Computed values

famatinite (Cu3SbS4) (+0.75% biaxial strain in the (001) plane) was studied in MACE-MPA-0 (machine-learned potential), where its volume equals 20.0 Å³/atom. In the lab, unstrained Cu3SbS4 (I-42m) shows a volume of 19.55 Å³/atom (diffraction).

Within rigid-ion Morse (force field), tetragonal BaTiO3 in P4mm (-2% biaxial strain in the (001) plane) (remark: doubtful) is found to have an energy relative to the unstrained cell of 7.089 meV/atom and a mean in-plane stress, positive in tension of -4.589 GPa.

rhombohedral ordered GaSe0.75S0.25 in R3m was studied in BLYP+D3(BJ), where its lowest optical phonon at the zone centre (negative if imaginary) equals 32.26 cm⁻¹.

Within PBE, BaZrO2I2 in P4mm (remark: doubtful) is found to have a hole mass (harmonic mean over directions) of 0.715 m_e.